Simulation summary

Calculations on triclinic ordered PtI₀.₅Br₁.₅ (P1) (-1% (001) biaxial strain) with r2SCAN yield a static dielectric constant of 6.8.
With AM05, we obtain for Li3Ga (Fm-3m) (at 3 GPa) (remark: without LO-TO splitting) a highest Γ-point phonon frequency of 446 cm-1.
As measured, CuGeO3 (Pmma) has a = 4.796, b = 8.466, c = 2.94 Å (orthorhombic, paramagnetic undimerized, 295 K, Pbmm setting, X-ray and neutron powder diffraction, on the paper's own axes) and a density of 5.11 g/cm³. With r2SCAN+D3(BJ), we obtain for orthorhombic CuGeO₃ (Pmma) (remark: not the ground state) an a-axis lattice constant of 8.248 angstrom, a lattice constant b of 2.937 angstrom, a c-axis length of 4.845 angstrom, a density ρ of 5.212 g/cm3, a mean nearest-neighbour (NN) spacing of 1.788 angstrom and a min. O–1NN distance of 1.744 angstrom.
Calculations on HfTiZn (P4/nmm) with MACE-MPA-0 (machine-learned potential) yield a c44 of 83.79 GPa, an isotropic Poisson ratio (VRH) of 0.304, an aggregate compressional wave velocity VP of 4.359 km/s, a polycrystalline shear wave velocity of 2.315 km/s and a θD from elastic constants of 293.5 K.
Calculations on triclinic HfNb₃PdIn intermetallic (P1) with rMS-RPBEl yield an average DOS within approximately ±0.4 eV of the Fermi level of 0.787 states/eV per atom.
Calculations on trigonal Sn₃ZrS₇Se (P3m1) with rVV10 yield a harmonic mean of the directional hole effective masses of 0.562 mₑ, a shear modulus (VRH average) of 21.07 GPa, a Young's modulus (Voigt–Reuss–Hill average) of 53.05 GPa, a c11 of 116.4 GPa and a c12 of 31.26 GPa.
Calculations on monoclinic P (P2/m) (+1% [010] uniaxial strain, lateral dimensions fixed) with LDA (VWN) yield an average DOS within approximately ±0.2 eV of the Fermi level of 0.036 states/eV per atom.
Calculations on orthorhombic MoAu₅ intermetallic (Cmmm) with AM05 (remark: not the ground state; doubtful: it includes the strain energy of another functional's geometry) yield an E_form of 0.29 eV/atom.